Computed values

At the PBE level, Sc2BiAlO6 (R3) shows a harmonic average of the effective mass of holes over crystal directions of 3.567 mₑ.

According to PBE, Ni3Cu3Sb2 (P-4m2) has a density of states within about 0.2 eV of the Fermi energy of 0.514 states/eV per atom.

At the RPBE level, ceria (CeO2) (Fm-3m) (under +1.5% shear between [110] and [001]) shows a computed direct band gap of 1.874 eV. In experiments on unstrained CeO2 (fluorite, Fm-3m), the smallest direct gap is 3.37 eV (powder, diffuse reflectance).

At the PBEsol level, TiGaAl (I41md) shows a heat of formation of -0.48 eV/atom.

According to PBE, Hg2CrO4 (I4/mmm) has an atomic volume of 13.1 A^3/atom.

At the HSEsol level, ScGe2SbTe5 (P3m1) (ε_biax = +2% in the (0001) plane) shows a computed direct band gap of 0.636 eV.

At the r2SCAN+rVV10 level, WMo3Te8 (Imm2) (at 4.5 GPa) shows a lattice parameter a of 3.480 angstrom, a lattice parameter b of 27.00 angstrom, a unit cell dimension c of 6.029 angstrom, a ρ of 8.748 g/cm^3, a ⟨dNN⟩ of 2.701 angstrom and a shortest W–neighbor distance in the first coordination shell of 2.702 angstrom.

At the r2SCAN level, Ba2PbTiO6 (P4mm) shows a heat of formation of -2.66 eV/atom.

According to r2SCAN, W2MoS9 (P-3m1) has a heat of formation of -0.05 eV/atom.

At the PBEsol level, ordered Ba0.5Sr0.5Au5 (P6/mmm) shows a heat of formation of -0.43 eV/atom.

According to PBE, MnSnSe3 (R3) (without spin polarization) has a density of states within about 0.2 eV of the Fermi energy of 0.759 states/eV per atom and a ΔE vs. FM start of 764.7 meV per Mn atom.

According to revPBE+D3(BJ), a 2D sheet of PTeAsSe2 (εyy = +6%, other strain components zero, y in-plane and ⊥ shortest lattice vector) (remark: doubtful) has a vacuum work function of 4.57 eV.

According to PET-MAD-S 1.6 (machine-learned potential), ordered CoGa0.5Al0.5 (P4/mmm) (remark: without LO-TO splitting) has an ω_max(Γ) of 386 cm-1.

At the PET-OMAD-S (machine-learned potential) level, Si2CGe (P3m1) shows an atomic volume of 14.9 A^3/atom.

At the PBE level, Pb2BiTaO6 (Pmm2) (remark: doubtful: it includes the strain energy of another functional's geometry) shows a heat of formation of -1.70 eV/atom.

According to SCAN, PbGdV2O5 (P4/mmm) has a magnetic moment of 1.13 Bohr magnetons per atom.

According to HSE06, Pb2FeTaO6 (P4/mmm) (remark: not the ground state) has a largest on-site spin moment of 4.258 μ_B. Experimentally, Pb2FeTaO6 (alloy, R3m) has an ordered moment of 3.08 μB (for Fe, 10 K, neutron powder diffraction).

According to PBE, BaCd2Sb2 (P-3m1) (remark: doubtful) has a density of states within about 0.2 eV of the Fermi energy of 0.042 states/eV per atom.

At the PBE level, nitratine (NaNO3) (R-3c) (+1% uniaxial strain along [11-20], other dimensions held) shows a total energy per atom referenced to zero strain of 0.250 meV atom⁻¹ and an applied uniaxial stress (σ > 0 for tension) of 0.589 GPa.

At the PBEsol level, HfSiO4 (F-43m) (ε_biax = -2.4% in the (001) plane) shows a total energy per atom referenced to zero strain of 6.126 meV atom⁻¹ and a mean in-plane stress σ∥ (positive = tensile) of -1.761 GPa.

According to PET-OMAD-S (machine-learned potential), CdHgZnSe3 (Cm) has a lowest optical phonon frequency at Γ (imaginary shown as negative) of 29.61 cm-1.

According to PBE, ordered Mg0.375Zn0.625S0.125Se0.875 (Pm) (ε_biax = +3% in the (010) plane) has an electron effective mass of 0.13 mₑ.

At the PBE+U level, ordered Mg0.25Zn0.75O (Pmm2) (under uniaxial strain of +1.6% in the [100] direction) shows an electron effective mass of 0.25 mₑ.

At the PBE+U level, Li2CoHfF8 (I-4) shows an atomic volume of 10.9 A^3/atom.

At the LDA level, RbLiO8Br2 (R3m) (remark: doubtful) shows a harmonic average of the effective mass of holes over crystal directions of 3.334 mₑ.

At the PBE level, 3C-SiC (F-43m) (under biaxial strain of +2.25% in the (110) plane, other dimensions fixed) shows a low-frequency dielectric constant of 10.5. When unstrained SiC (3C, F-43m) is measured, the static permittivity is 9.7 (298 K).

At the PBEsol level, B2 ScIr shows an atomic volume of 16.3 A^3/atom. Experimentally, it has a volume of 16.48 Å³/atom (diffraction).

According to LDA, Ge2V2Te5 (P-3m1) (under +4.5% shear between [1-100] and [11-20]) has a density of states within about 0.2 eV of the Fermi energy of 0.855 states/eV per atom, a spin polarisation near the Fermi level of 94.75 % and a largest on-site spin moment of 2.546 μ_B.

According to PBE, SmHfSi (I4/mmm) (under 4 GPa) has a volumetric change of -5.366 %.

At the PBE level, a sheet of HfSTe (+1% biaxial strain in its plane) (remark: without LO-TO splitting) shows an ω_max(Γ) of 277 cm-1.

At the PBEsol level, ordered Ba0.5Ca0.5Si2 (P2/m) (remark: doubtful: it includes the strain energy of another functional's geometry) shows a heat of formation of -0.40 eV/atom.

According to PBEsol, LiDy4FeCd2 (R-3m) has a magnetic moment of 2.56 Bohr magnetons per atom.